Simulation summary

formula, symmetry, system, functional, remark, result, measured
monoclinic TlBS3, P2_1/c, "(010) surface, 11.8 Å thin film", HSE06@PBE, -, calculated bandgap energy 2.86 eV, -
rhombohedral ordered Mg0.5Zn0.5O, R-3m, "(10-10) surface, 5.3 Å thin film", HSE06@PBE, -, calculated bandgap energy 2.66 eV, Mg0.5Zn0.5O (alloy): band gap = 4.5 eV (film)
Janus SnSSe, -, "two-dimensional crystal, 5-layer-thick film", r²SCAN+D3(BJ), -, energy of cleavage 0.31 J/m², -
orthorhombic ordered PdSn0.5Ge0.5, Pmn2_1, "(100) surface, 5.4 Å thin film", PBEsol, -, WF 4.45 eV, -
BN, F-43m, "(110) surface, 5.1 Å film", revTPSS, -, VBM depth below vacuum 6.56 eV, -
orthorhombic ordered Sn0.5Si2.5C, Amm2, -, r²SCAN, "doubtful: the average over energy may be far from the value at the Fermi level itself, and can even change the other way", electronic density of states near the Fermi level (within about 0.4 eV) 0.193 states/eV per atom, -
orthorhombic CdZnGeS4, Imma, -, RPBE+D3, -, mean atomic volume 20.5 Å³/atom, -
rhombohedral ordered PbS0.5Se0.5, R3m, -, LDA, -, mean atomic volume 26.3 Å³/atom, -
orthorhombic Au2O3, Fdd2, "(010) surface, 12.8 Å thin film", PBE, doubtful: it includes the strain energy of another functional's geometry, specific surface energy 1.09 J/m², -
wurtzite ZnTe, P6_3mc, "point defect I(Te), 1 in every 18 substituted", r²SCAN, doubtful: it includes the strain energy of another functional's geometry, substitution energy E_sub 1.46 eV, -
monoclinic ordered In0.25Ga0.75P0.25Sb0.75, Cm, -, MACE-MPA-0 (machine-learned potential), -, enthalpy of formation -0.15 eV/atom, -
rhombohedral ordered CaSi0.25Ge1.75, R3m, -, PET-OMat-S (machine-learned potential), -, K_0 48 GPa, -
rhombohedral BiSbSTe2, R3m, "two-dimensional crystal, 2-layer-thick film", LDA+SOC, doubtful, electron affinity (EA) 5.00 eV, -
trigonal ordered K0.5Na1.5TeO3, P-3, -, PBEsol, -, enthalpy of formation -1.50 eV/atom, -
WMoSe4, Pmma, -, PBE+D3(BJ), -, "calculated direct gap E_g,dir 1.055 eV", "WMoSe4 (alloy, P63/mmc): smallest direct gap = 1.56 eV (optical absorption at room temperature)"
Bi2Sb2SeTe2S3, -, sheet, PBE, -, lattice parameter a 4.134 Å; lattice parameter b 7.131 Å; out-of-plane distance between the outermost atoms 7.478 Å, -
Ti4VCrC4, P-1, "S substituting for C (next to 2 Cr, 3 Ti and 1 V), 1 in 12", LDA, -, electronic density of states near the Fermi level (within about 0.4 eV) 0.609 states/eV per atom, -
monoclinic Si2GeN4, P2_1/m, -, PBE+D3(BJ), -, calculated bandgap energy 3.71 eV, -
MnP-type PtGe, Pnma, -, SCAN, -, electronic density of states near the Fermi level (within about 0.4 eV) 0.244 states/eV per atom, -
RuCuAl4, R-3m, -, PET-MAD-S 1.6 (machine-learned potential), -, enthalpy of formation -0.29 eV/atom, -
monoclinic ordered Ge0.75Si0.25O2, C2, "point defect O(i)^{×}, pure-element reservoirs, 24-atom supercell", PBE, -, defect formation enthalpy ΔH_f 1.82 eV, -
wurtzite AlSb, P6_3mc, "(11-20) surface, 6.5 Å thin film", RPBE, -, VBM depth below vacuum 4.94 eV, AlSb (phase not stated): ionisation energy = 5.22 eV (photothreshold)
Al6C3N2, R-3m, -, revTPSS, -, calculated gap between the highest occupied and lowest unoccupied levels 0.000 eV, -
triclinic ordered Sn3Mg0.5Zn0.5O4, P1, -, MACE-MPA-0 (machine-learned potential), -, mean atomic volume 19.1 Å³/atom, -
calcite-type SrCO3, R-3c, -, PBEsol, -, enthalpy of formation -2.34 eV/atom, SrCO3 (Pnma): formation enthalpy = -290 kcal/mol (298 K)
orthorhombic Ta2NbWO8, Imm2, -, r²SCAN, doubtful: it includes the strain energy of another functional's geometry, enthalpy of formation -2.60 eV/atom, -
GaScO3, P3m1, "sheet, 2 layers", PBE+D3(BJ), -, average distance from each atom to its closest neighbor 1.908 Å; out-of-plane distance between the outermost atoms 11.47 Å; mean layer spacing 6.949 Å, -
trigonal Ni2In3, P-3m1, "(10-10) surface, 11.5 Å thin film", PBE+D2, doubtful: it includes the strain energy of another functional's geometry, specific surface energy 1.72 J/m², -
RhCo, P-6m2, "(11-20) surface, 9.3 Å film", PBE, -, specific surface energy 2.28 J/m², -
monoclinic ZnSnO3, C2/m, -, PBEsol, -, min. optical phonon freq. at Γ (imag. as negative) 83.17 cm-1, -
rhombohedral ordered Hg0.5Zn0.5Se0.5Te0.5, R3m, "(11-20) surface, 8.6 Å thin film", HSE06, -, "calculated direct gap E_g,dir 1.729 eV", -
monoclinic HfZrVTe6, Cm, -, PBE+D3(BJ), -, mean layer spacing 6.530 Å, -